r²SCAN+rVV10 predicts that Hg4TaCl6 (Pm) has a magnetic moment of 0.0 μB per atom.
PBEsol, quasi-harmonic to first order predicts that Rh8Eu3B6 (Fmmm) has a mean linear thermal expansion from 300 to 1000 K by PBEsol of 8.9 10⁻⁶/K, a mean linear thermal expansion at 300 K by PBEsol of 7.8 10⁻⁶/K, a mean Grüneisen parameter at 300 K by PBEsol of 1.64 and a thermal pressure coefficient at 300 K by PBEsol of 4.34 MPa/K.
r2SCAN predicts that Nd2Ti2O7 (P21) has an electronic permittivity of 5.08, a lowest optical vibration at Γ of 60 cm⁻¹, a highest vibration at Γ, with the longitudinal shift of 845 cm⁻¹ and a mean frequency of the polar vibrations of 141 cm⁻¹.
PBEsol predicts that AgBCl4 (I-4) has a strongest Raman line above 50 cm⁻¹ of 400 cm⁻¹, a scattering efficiency of the strongest Raman line above 50 cm⁻¹ of 59.1 10⁻⁹ per cm and steradian, a scattering efficiency of all the Raman lines above 50 cm⁻¹, longitudinal ones aside of 229.4 10⁻⁹ per cm and steradian, a share of the strongest Raman line in the spectrum's area of 26 % and a highest vibration at Γ, without the longitudinal shift of 664 cm⁻¹.
r2SCAN predicts that MnFe2Si (P4/mmm) has a largest atomic moment of 2.70 μB, a magnetisation of 1.81 T, a size of the spin polarisation at Fermi level of 25 % and a lead of parallel spins over the best other order of 58 meV per magnetic atom. Measurements on MnFe2Si (Fm-3m) find a saturation moment per atom of 0.625 μB (isothermal magnetization at 100 K).
r2SCAN gives Bi2SnSr (P4/mmm) a density of 8.31 g/cm³, an energy above competing phases of 105 meV/atom, a cohesive energy of 2.83 eV/atom and a states at Fermi level of 0.58 per eV per atom.
r2SCAN gives PdH (Pm-3m) a volume of 10 Å³ per atom. In experiments on PdH (Fm-3m), the volume is 8.52 Å³/atom (diffraction).
r²SCAN+rVV10 predicts that Sr4GeS5 (P21/m) has a density-of-states mass of the electrons of 2.23 mₑ, an electron mass in the lightest direction of 0.12 mₑ, an electrons' distance to the next band at their edge of 1.09 eV, a density-of-states mass of the holes of 2.15 mₑ, a hole mass in the lightest direction of 0.19 mₑ and a holes' distance to the next band at their edge of 1.30 eV.
r2SCAN predicts that CsBO2 (Cmc2_1) has an electronic permittivity of 2.54, a lowest optical vibration at Γ of 42 cm⁻¹ and a highest vibration at Γ, with the longitudinal shift of 1534 cm⁻¹.
r²SCAN with the coupling to phonons gives Al3Sc (I4/mmm) a Sommerfeld coefficient γ in r2SCAN of 5.06 mJ/(mol K²).
r²SCAN+rVV10 predicts that NaSbO2 (C2/c) has a calculated band gap of 1.6 eV.
r²SCAN, of the electrons alone, at long wavelengths predicts that LiNaTeO4 (P2/m) has a refractive index of 1.688 and a birefringence of 0.302.
r2SCAN predicts that HfSn2 (P6222) has a magnetic moment of 0.0 μB per atom.
r2SCAN gives CoCuS4 (P2_1/c) a width of the hyperbolic range of photon energy of 0.00 eV, a chroma C* of 4, a lightness L* of 64, a redness a* of 1, a yellowness b* of -3 and a least plasma energy over polarisations of 2.62 eV.
r²SCAN, from the optical spectrum predicts that SnCuMg (P4/nmm) has a plasma energy of the free electrons of 6.15 eV.
r2SCAN predicts that CsTeO2F (Cm) has a density of 4.87 g/cm³, an energy above competing phases of 61 meV/atom and a cohesive energy of 3.66 eV/atom.